{"formula": "MgCdTe2", "sg": "P3m1", "case": "neutral Mg vacancy, 36-atom cell", "xc": "r²SCANh", "computed largest gap near E_F [eV]": 1.875, "computed energy of the lowest unoccupied state relative to the highest occupied state [eV]": 0.236, "total magnetization of the cell [Bohr magnetons]": 2, "maximum site-projected spin moment [Bohr magnetons]": 0.176}
{"formula": "1T-hafnium(IV) sulfide", "xc": "HSE06@PBE", "computed largest gap near E_F [eV]": 1.751, "computed energy of the lowest unoccupied state relative to the highest occupied state [eV]": 1.751, "measured": "band gap = 1.96 eV (1T octahedral layered)"}